Computed values

Formula & Symmetry & Method & Calculated min. direct gap [eV] & measured \\
\hline
tantalum oxide (Ta$_{2}$O$_{5}$) & Pmmn & DFT-PBEsol & 2.854 & Ta2O5 (Amm2): band gap = 4.0 eV (powder, diffuse reflectance) \\